Computed values

crystal & symmetry & functional & result & experimental value \\
\hline
TlNb3O8 & Pmmn & r²SCAN & calculated direct gap E_g^dir 2.96 eV & - \\
silver tantalate (AgTaO3) & Pnma & HSE06 & calculated direct gap E_g^dir 3.37 eV & - \\
KB3CN2 & Cmcm & HSE06 & calculated direct gap E_g^dir 1.22 eV & - \\
Sr2BeSb2 & Pmmn & HSE06 & calculated direct gap E_g^dir 0.41 eV; bandgap calculated with spin–orbit coupling (SOC) 0.00 eV & - \\
Ca6ZrO8 & Fm-3m & HSE06 & calculated direct gap E_g^dir 5.76 eV & - \\
ZnBeSnGeN4 & Pc & HSE06 & calculated direct gap E_g^dir 2.84 eV; bandgap calculated with spin–orbit coupling (SOC) 2.84 eV & - \\
Si2O3S & C2/m & HSE06 & calculated direct gap E_g^dir 6.30 eV & - \\
YMg3N3 & P-31m & HSE06 & calculated direct gap E_g^dir 3.04 eV; bandgap calculated with spin–orbit coupling (SOC) 2.78 eV & - \\
Na2LiSi2B6 & P-3m1 & HSE06 & calculated direct gap E_g^dir 2.05 eV & - \\
CuNbSe2 & Pbca & HSE06 & calculated direct gap E_g^dir 0.59 eV; bandgap calculated with spin–orbit coupling (SOC) 0.28 eV & - \\
Nb2MoO8 & Cm & HSE06 & calculated direct gap E_g^dir 3.82 eV & - \\
CdZnO(OH)F & R-3m & HSE06+D3 & calculated direct gap E_g^dir 3.08 eV; bandgap calculated with spin–orbit coupling (SOC) 3.07 eV; calculated density 6.01 g/cm³; energy above the lowest-energy combination of other phases 152 meV atom⁻¹ & - \\
Sr3SnSeS3 & Pmn21 & HSE06 & calculated direct gap E_g^dir 0.82 eV; bandgap calculated with spin–orbit coupling (SOC) 0.77 eV & - \\
lithium platinate (Li2PtO3) & C2/m & HSE06 & calculated direct gap E_g^dir 3.91 eV; calculated density 7.72 g/cm³; energy above the lowest-energy combination of other phases -64 meV atom⁻¹ & band gap 2.3 eV (UV-visible reflectance) \\
sodium bismuthate (NaBiO3) & P-31c & HSE06 & calculated direct gap E_g^dir 2.73 eV; bandgap calculated with spin–orbit coupling (SOC) 2.70 eV & NaBiO3 (R-3): band gap 2.62 eV \\
Mg3In2AlP3Se2S & Pmn21 & HSE06 & calculated direct gap E_g^dir 2.43 eV & - \\